Computed values

Ga4Al4TeSe7 [P3m1], ε_[11-20] = +1%, uniaxial by DD-RSH-CAM+SOC => calculated Eg^dir 1.856 eV
Ga7As6Sb [R3m] by r2SCAN50+SOC => calculated Eg^dir 2.355 eV
CdHgSTe [Pmm2], (001) in-plane biaxial strain of +1.6%, no out-of-plane cell relaxation by PBEsol0 (remark: doubtful: the run may have ended in a false, metastable or unconverged electronic or spin state) => calculated Eg^dir 0.189 eV
InAlO3 [R3m], (11-20) in-plane biaxial strain of -3.6%, no out-of-plane cell relaxation by r2SCAN0 => calculated Eg^dir 5.934 eV
Ga5P4Sb [I-4m2] by HSE06 hybrid DFT => calculated Eg^dir 1.473 eV
Al5P4Sb [R3m] by HSEsol => calculated Eg^dir 1.355 eV
CaAlSbO [P63mc] by N12-SX => calculated Eg^dir 2.184 eV
delafossite CuGaO2 [R-3m], +1.6% uniaxial strain along [0001] by HISS => calculated Eg^dir 4.659 eV; vs experiment: CuGaO2 (Pna21): optical gap 1.47 eV (at an unstated temperature, by diffuse reflectance, on a powder)
InGaAlBN4 [I-4] by HSE06 hybrid DFT => calculated Eg^dir 3.145 eV
K2BrI [R-3m] by WC => calculated Eg^dir 3.719 eV
FrCsAgScCl6 [F-43m] by N12-SX => calculated Eg^dir 4.765 eV
ZrPbPtS6 [P3m1] by HSE06 hybrid DFT => calculated Eg^dir 1.661 eV
NaKCl2 [R-3m] by GLLB-SC => calculated Eg^dir 9.555 eV
rock salt sodium bromide [Fm-3m], ε_[110] = -1%, uniaxial by GW (G0W0@PBE) => calculated Eg^dir 6.749 eV; vs experiment: unstrained NaBr (Fm-3m): band gap 7.7 eV (single crystal)
Rb2SeBr4I2 [C2/m] by DD-r2SCANH => calculated Eg^dir 2.884 eV
H4PbNCl3 [R3], +1.12% shear strain between [1-100] and [0001] by DD-RSH-CAM => calculated Eg^dir 4.779 eV